DFT results

Co₈TeO₁₀ (No. 119)
functional: r²SCAN+U+rVV10
bulk modulus: 67 GPa

HgSnAs₂ (No. 122)
functional: r²SCAN+rVV10
bulk modulus: 58 GPa

LaAlSi (No. 109)
functional: r²SCAN
bulk modulus: 82 GPa

LiAg₂F₆ (No. 7)
functional: r²SCAN
bulk modulus: 58 GPa

Mn₃In₃F₁₁ (No. 1)
functional: r²SCAN+U
bulk modulus: 48 GPa

La₅Cu₄GaAl₁₅ (No. 107)
functional: r²SCAN
bulk modulus: 84 GPa

BiVO₄ (BVO) (No. 9)
functional: r²SCAN
bulk modulus: 58 GPa
experimental value: BiVO4 (C2/c): bulk modulus = 150 GPa

Mn2RuP (P4/mmm)
functional: r²SCAN
bulk modulus: 153 GPa

VBN₂ (No. 186)
functional: r²SCAN
bulk modulus: 329 GPa

InTi₃S₆ (No. 162)
functional: r²SCAN
bulk modulus: 31 GPa

TaNbOs₈ (No. 6)
functional: r²SCAN
bulk modulus: 361 GPa

CaV₂O₆ (calcium metavanadate) (No. 64)
functional: r²SCAN+rVV10
bulk modulus: 32 GPa
experimental value: CaV2O6 (C2/m): bulk modulus = 49.1 GPa (powder, high-pressure synchrotron X-ray diffraction)

Fe9Pd9Pt8 (P4/m)
functional: r²SCAN
bulk modulus: 203 GPa

Z-phase CrTaN
functional: GGA-PBEsol
bulk modulus: 325 GPa

CrWO₄ (No. 113)
functional: r²SCAN+U
bulk modulus: 240 GPa

Y₄Fe₃CoB₄ (No. 111)
functional: r²SCAN
bulk modulus: 89 GPa